Computed values

* AlMo4 [I4/m]: MS1 calculated band-gap energy 0.00 eV
* Pt4Co3Mo [I4/mmm]: r2SCAN-L enthalpy of formation -0.10 eV atom⁻¹
* FeSi [F-43m]: MACE-MPA-0 (machine-learned potential) structural energy difference relative to the P213 form 1171 meV per atom
* Pd12Ta [Im-3]: PET-OMat-S (machine-learned potential) incompressibility 156 GPa
* VMo3B4 [Cmc21], Cmc21 order with 40% unlike pairs: DFT-LDA calculated band-gap energy 0.00 eV
* AlAg6Co [P4/mmm]: PBEsol+SOC DOS near E_F (about ±0.4 eV) 0.596 states/eV per atom, largest atomic spin magnetic moment 1.657 μ_B, magnitude of the largest atomic orbital magnetic moment 0.166 μ_B
* Zn3Mg3Se4Te2 [P3m1]: PET-OMAD-S (machine-learned potential) enthalpy of formation -0.83 eV atom⁻¹
* Si7C [Pm], at 10 GPa: GFN1-xTB (tight binding) volume per atom 17.4 Å^3/atom
* TiBr2I2 [Cmmm], strained +1.8% in shear between [001] and [100]: MACE-MPA-0+D3(BJ) (machine-learned potential) (remark: doubtful: it relaxed to a cell whose proportions differ from the given one's by over 8%) elastic strain energy 0.252 meV per atom, shear stress component 0.140 GPa
* BiSrCs [P4/nmm]: GGA-PBEsol wavenumber of the lowest-lying optical phonon at the Brillouin zone centre (negative if imaginary) 32.65 cm-1, strong-absorption edge at α = 10 × 10⁴ cm⁻¹ 1.721 eV, reflectivity at 589 nm 36.95 %, refractive index n (λ = 589 nm) 3.796, extinction coefficient κ (λ = 589 nm) 1.039, refractive index n (λ = 193 nm) 0.960
* LiO2Cl [Cmcm]: HSE (remark: doubtful: it relaxed to a cell whose proportions differ from the given one's by over 8%) volume per atom 14.9 Å^3/atom; vs measured: LiO2Cl (P42/ncm): volume = 14.35 Å³/atom (293 K, diffraction)
* Ni2B [I4/mcm]: mBEEF DOS near E_F (about ±0.2 eV) 0.567 states/eV per atom